DFT results

Calculations on cadmium at the indium position in MgTiPdIn (P4mm, tetragonal) (1 in 8) with HSE06 yield a substitutional energy of 0.2 eV.
Calculations on a neutral missing aluminum atom in InGaAlN3 (P3m1, trigonal) (24-atom cell) with TPSS (remark: doubtful: the moment doesn't fit the electron count, so bands are partly filled on this k-mesh) yield a total spin moment ms of the cell of 1.95 Bohr magnetons and a maximum atom-resolved spin moment of 0.438 Bohr magnetons.
Calculations on a neutral missing palladium atom (site 2 of 5) in HfPd14Ag (P4/mmm, tetragonal) (32-atom cell, from the pure elements) with r2SCAN yield an E_form of 1.1 eV.
Calculations on selenium at the tellurium position in Be2CuGaTe4 (I-42m, tetragonal) (1 in 16) with r²SCAN0 yield a calculated width of the largest electronic gap close to EF of 2.489 eV and a calculated energy gap between occupied and unoccupied states of 2.489 eV.
With HSE06, we obtain for PtCu6 (R-3m, rhombohedral) (remark: doubtful: it includes the strain energy of another functional's geometry) a ΔHf of -0.1 eV per atom.
With r²SCAN+D3(BJ)-ATM, we obtain for Zr4ZnCdO (P-1, triclinic) (remark: doubtful: it includes the strain energy of another functional's geometry) an alloy formation enthalpy from the C2/m parent compounds Zr4Zn2O and Zr4Cd2O of 18.54 meV atom⁻¹.
Calculations on ruthenium at the rhodium position in TiVRhGa (F-43m, cubic) (1 in 8) with r2SCAN yield a cell length a of 6.130 Å, an average distance from the dopant site to its 8 nearest neighbors of 2.638 Å and a change in cell volume per atom of -0.087 %.
Calculations on the (11-20) surface of Li3CuCl4 (R3m) (5.7 Å film) with PBEsol+U (remark: doubtful: it includes the strain energy of another functional's geometry) yield a γ_surf of 0.2 J m⁻².
With PBEsol, we obtain for a neutral missing scandium atom (site 2 of 3) in YSc3In2N6 (C2, monoclinic) (36-atom cell, from the pure elements) an E_form of 9.2 eV.
Calculations on the (1 1 0) face of IrRh2Pt (P4/mmm, tetragonal) (5.7 Å film) with r2SCAN yield an electron work function of 5.2 eV.
With r²SCAN+D3(BJ), we obtain for GeS (Imma, orthorhombic) an average volume per atom of 26 Å3/atom. In experiments on GeS (Pnma), the volume is 20.54 Å³/atom (diffraction).
Calculations on a neutral Ni-on-Al antisite (12-fold site) in Ti6Ni7Al16 (Fm-3m) (29-atom cell) with r²SCAN+rVV10 yield a DOS within ~0.4 eV of EF of 0.432 states/eV per atom.